Task: estimate the hybrid DFT (HSE06) result for GaAl2In2BAs6 [Cm].
Answer: calculated bandgap energy 0.9 eV

Q: What does hybrid DFT (HSE06) give for Zn5S4Se [R3m]?
A: The lowest zone-centre optic mode frequency (negative when imaginary) is 44.51 cm-1.

Q: What does vdW-DF-C09 give for Zr3Te2Se [R32]?
A: The modulus of rigidity (Hill average) is 63.75 GPa, the Hill-averaged Young's modulus is 159.9 GPa, the maximum phonon frequency at Γ (simulation cell) is 237.5 cm-1, the Voigt-Reuss-Hill Poisson ratio ν_VRH is 0.254, the polycrystalline P-wave velocity is 5.097 km/s and the speed of sound (shear waves, polycrystal) is 2.926 km/s.

Task: estimate the DFT (PBEsol) result for CsGaTe2 [C2].
Answer: average volume per atom 46 Å³/atom
In experiments on CsGaTe2 (C2/c), the volume is 38.40 Å³/atom (diffraction).

Q: What does hybrid DFT (HSE06) give for tetragonal Fe2B [I4/mcm] (at 16 GPa)?
A: The calculated bandgap energy is 0.0 eV.
Experimentally, Fe2B (I4/mcm) at ambient pressure has a band gap of 0 eV (a metal, no gap).

Task: estimate the hybrid DFT (HSE06) result for Co3Ni [Pm-3m] (at 6 GPa).
Answer: density of states within about 0.2 eV of the Fermi energy 0.403 states/eV per atom, spin polarization around the Fermi energy -38.39 % and highest spin moment of any atom 2.054 Bohr magnetons

Q: What does DFT (r2SCAN) give for TiRuWN3 [P-6]?
A: The ρλ along the c-axis is 7.933 10⁻¹⁶ Ω m².

Task: estimate the optB88-vdW result for SnHg5Se5Te [P3m1] (remark: doubtful: it includes the strain energy of another functional's geometry).
Answer: enthalpy of formation -0.1 eV per atom

Q: What does MGGAC give for Mg2TiO4 [P-3m1] (shear strain of +3% between the [1-100] and [0001] directions)?
A: The calculated smallest direct gap is 5.162 eV.

Task: estimate the vdW-DF-C09 result for LaNiAl2 [Cmcm].
Answer: enthalpy of formation -0.6 eV per atom

Q: What does DFT-LDA give for V3MoSe2Te6 [P3m1] (remark: doubtful: it includes the strain energy of another functional's geometry)?
A: The enthalpy of formation is -0.4 eV per atom.

Task: estimate the r²SCAN50 result for ordered Ge0.5Si0.5C [R3m] (at 5 GPa).
Answer: calculated smallest direct gap 5.431 eV

Task: estimate the r²SCAN+D3(BJ) result for NaLiGa2Te4 [I-4].
Answer: calculated bandgap energy 2.0 eV

Task: estimate the DFT-LDA result for MgCu4In [F-43m].
Answer: density of states within about 0.2 eV of the Fermi energy 0.456 states/eV per atom

Task: estimate the DFT (PBEsol) result for MgCrF6 [R-3].
Answer: net magnetic moment μ 0.2 μB/atom

Q: What does DFT (PBEsol) give for Sc2GeTe [R-3m]?
A: The Debye characteristic temperature from elastic data is 327.5 K.